- TiCu3 (Pmmn), (100) surface: DFT (r2SCAN) surface formation energy 1.94 J/m^2
- orthorhombic LuPt2Si (#62): DFT (PBEsol) atomic volume 16.5 Å³ per atom
- orthorhombic Au2GeSe4Sr (#20): r²SCAN+rVV10 modulus of rigidity (G) 12 GPa, E 32 GPa
- CaV4O8 (C2/m): r²SCAN+U bulk elastic modulus 88 GPa
- Hf2CoSi2 (C2/m), dilute Cu solute: DFT (r2SCAN) copper heat of solution -0.02 eV, enthalpy of solution of Cu at saturation 0.21 eV, volume change per Cu solute atom 1.5 Å^3, heat of solution at saturation minus that from the element 0.23 eV
- tetragonal Pd6SbSn (#123), interstitial Zn: DFT (r2SCAN) single-atom zinc binding energy in the host -1.65 eV, insertion voltage for a single Zn atom -0.82 V, excess volume of the cell with one added Zn atom over the pristine cell 33.4 Å^3, net cell magnetic moment change ΔM for one added Zn atom 0.00 Bohr magnetons
- ecandrewsite (O3TiZn): hybrid DFT (HSE06) theoretical band gap 4.78 eV; vs measured: band gap = 3.1 eV
- orthorhombic CaCuSe3Y (#63): DD-r²SCANH with spin-orbit coupling theoretical band gap 2.06 eV
- triclinic Ba15CaO40Te8 (#1): r²SCANh atomic volume 15.6 Å³ per atom
- orthorhombic B2Mg3O8Ti (#26): r²SCAN+rVV10 modulus of rigidity (G) 74 GPa, E 190 GPa
- tetragonal AgHf4Pt (#123): r²SCAN+rVV10 atomic volume 19.7 Å³ per atom
- triclinic CuLa2LiO16W4 (#1): hybrid DFT (HSE06) atomic volume 13.6 Å³ per atom
- orthorhombic AlCY (021) surface (#63): DFT (r2SCAN) surface formation energy 1.56 J/m^2
- trigonal Pd6S (10-11) surface (#163): DFT (r2SCAN) surface formation energy 1.36 J/m^2
- MgTeO4 (P21/c): DFT (r2SCAN) r2SCAN electronic dielectric constant 3.68
- rocksalt CdS (#225): hybrid DFT (HSE06) theoretical direct band gap 2.77 eV; vs measured: CdS (P63mc): band gap = 2.5 eV
- orthorhombic Cu4Er3Ge4 (121) surface (#71): DFT (r2SCAN) surface formation energy 1.32 J/m^2
- monoclinic BGa7Se20 (#8): rev-vdW-DF2 atomic volume 24.5 Å³ per atom
- rhombohedral Ag17HgPt9 (#160): DFT (r2SCAN) bulk elastic modulus 152 GPa
- MgIn2O4 (Imma), (110) surface: HSE06, as a correction to r²SCAN HSE06 electron affinity 3.89 eV, ionisation potential at the HSE06 level 6.86 eV
- Zn4Fe4Rh3VO16 (C2/m): r²SCAN+U bulk elastic modulus 191 GPa
- orthorhombic HgIn4Se3 (001) surface (#31): r²SCAN+rVV10 surface formation energy 0.36 J/m^2
- tetragonal La2O2Te (#139): hybrid DFT (HSE06) theoretical direct band gap 3.07 eV
- tetragonal ClCu2Se (#122): hybrid DFT (HSE06) theoretical band gap 0.00 eV